Simulation summary

compound & space group & case & theory & remark & result & observed \\
\hline
simple cubic Sb & - & under 4.5 GPa pressure & GGA-PBEsol & - & average volume per atom 27.0 A^3/atom & Sb (Pm-3m) at ambient pressure: volume = 31.55 Å³/atom (diffraction) \\
ordered Ga0.75Al0.25As & Amm2 & -4.5% [001] uniaxial strain, lateral dimensions fixed & GGA-PBE & - & calculated band gap 0.60 eV & Ga0.75Al0.25As (alloy, F-43m): band gap = 1.81 eV (film, 300 K, direct, reflectivity) \\
rock-salt LaS & Fm-3m & - & DFT-LDA & - & average volume per atom 24.0 A^3/atom & volume = 25.08 Å³/atom (diffraction) \\
4H-ZnS & - & biaxial ε_∥ = -4.5%, (0001) plane & WC & - & calculated band gap 1.83 eV & unstrained ZnS (4H, P63mc): band gap = 3.85 eV \\
CsCl-type FeTi & - & - & PET-OMat-S (machine-learned potential) & - & B_0 183 GPa & - \\
LiNbO3-type MgSnO3 & - & - & MACE-MPA-0 (machine-learned potential) & - & energy relative to the R-3 ordering with 25% unlike pairs 10.79 meV/atom & - \\
β-Si3N4 & P63/m & started as P63 & GFN1-xTB (tight binding) & - & average volume per atom 11.3 A^3/atom & volume = 10.39 Å³/atom (200 K, diffraction) \\
WSiC2 & P63mc & biaxial ε_∥ = -3.6%, (10-10) plane & PET-MAD-S 1.6 (machine-learned potential) & - & average volume per atom 11.0 A^3/atom & - \\
Ge2Sb2Te5 & Cm & - & rev-vdW-DF2 & - & formation energy from the elements -0.09 eV atom⁻¹ & Ge2Sb2Te5 (layered tetradymite-like, P-3m1): formation enthalpy = -96.16 kJ/mol (298 K, silver-saturated, extrapolated from 455-505 K, EMF of galvanic cells) \\
zinc-blende ZnSe & F-43m & - & GGA-PBEsol & - & calculated lowest direct band-gap energy E_dir 1.233 eV & band gap = 2.8 eV (0 K) \\
ordered HfSi0.5Ge0.5 & Pmmm & lattice fixed to that of Ti2SiGe & LDA+SOC & - & N(E) within ~0.2 eV of E_F 0.331 states/eV per atom & - \\
NaBiO2 & P63/mmc & - & MACE-MPA-0 (machine-learned potential) & - & average volume per atom 19.4 A^3/atom & NaBiO2 (C2/c): volume = 15.60 Å³/atom (diffraction) \\
rock-salt BP & - & - & SevenNet-l3i5 (machine-learned potential) & - & energy relative to zinc blende 1192 meV/atom & - \\
Y5Ni19B6 & P6/mmm & - & GGA-PBE & - & maximum spin magnetic moment on a single atom 0.000 μB & - \\
TlGaS2 & P3m1 & - & PBE+D3(BJ) & - & formation energy from the elements -0.40 eV atom⁻¹ & - \\
GeBiSbTe4 & - & nanosheet, uniaxially strained by +1.5% along a shortest lattice vector & GGA-PBEsol & doubtful & valence band maximum below the vacuum level 4.62 eV & - \\
InGa2P2As & Imm2 & uniaxially strained by +2.4% along [100] & GW (G₀W₀@PBE) & - & calculated lowest direct band-gap energy E_dir 1.468 eV & - \\
ZnB4Sn & Pmmm & under 8 GPa pressure & optB88-vdW & - & average volume per atom 10.4 A^3/atom & - \\
ordered Mo0.5W0.5S2 & P-6m2 & under 1 GPa pressure & PBE+D3(BJ) & - & average volume per atom 17.0 A^3/atom & - \\
A-site-ordered perovskite CaMn3V4O12 & - & - & GGA-PBE & - & N(E) within ~0.4 eV of E_F 0.427 states/eV per atom; spin polarisation in the vicinity of the Fermi level 77.65 %; maximum spin magnetic moment on a single atom 3.954 μB & - \\
ScIn2GaO6 & R3 & - & DFT-LDA & doubtful: it includes the strain energy of another functional's geometry & formation energy from the elements -2.48 eV atom⁻¹ & - \\
InGa3Al2N6 & P3m1 & biaxial ε_∥ = -2.25%, (0001) plane & GGA-PBEsol & - & average volume per atom 11.3 A^3/atom & - \\
Mn3Ni3SbP2 & P-6 & +1.2% biaxial strain in the (0001) plane & MACE-MPA-0 (machine-learned potential) & - & elastic strain energy 1.665 meV/atom; average in-plane stress (tensile positive) 1.650 GPa & - \\
SiO2 & P3121 & - & r²SCAN & - & lowest ω_opt(Γ) (< 0 if imaginary) 129.4 cm-1; average electronic part of the relative permittivity 2.384; polarization-averaged long-wavelength refractive index 1.544; double refraction (n_e − n_o) 0.009 & electronic permittivity = 2.4 (α-quartz), refractive index = 1.544 (quartz, at 589 nm, birefringent), size of the birefringence = 0.009 (quartz, amethyst quartz) \\
Sr2CrMoO8 & I-4m2 & - & r²SCAN & doubtful & density 3.850 g/cm^3; avg. NN distance r_NN 1.851 Å; length of lattice vector a 7.624 Å; unit cell dimension c 6.695 Å; mean distance between the strontium site and the 8 closest atoms 2.601 Å & - \\
Pt3NiGe2Si2 & Pm & shear strain of +1.5% between the [010] and [100] directions & GGA-PBE & - & N(E) within ~0.2 eV of E_F 0.301 states/eV per atom; elastic strain energy 0.767 meV/atom; shearing stress (τ) 1.057 GPa & - \\
LuTaO4 & P-4m2 & under 6 GPa pressure & GGA-PBE & - & average volume per atom 11.0 A^3/atom & LuTaO4 (P2/c) at ambient pressure: volume = 11.92 Å³/atom (diffraction) \\
ZrTa2C3 & P-3m1 & - & LAK & - & N(E) within ~0.4 eV of E_F 0.259 states/eV per atom & - \\
Ti3Al & P63/mmc & biaxial ε_∥ = -2.25%, (0001) plane & r²SCAN & - & average volume per atom 16.0 A^3/atom & unstrained Ti3Al (P63/mmc): volume = 16.72 Å³/atom (300 K, diffraction) \\
zinc-blende Si0.5Ge0.5 & - & - & PBE0 & - & calculated lowest direct band-gap energy E_dir 3.280 eV & - \\
PtNiSi3 & Pnma & - & GGA-PBE & - & maximum spin magnetic moment on a single atom 0.000 μB & - \\
TiW & Cmmm & - & GGA-PBE & - & average volume per atom 16.2 A^3/atom & - \\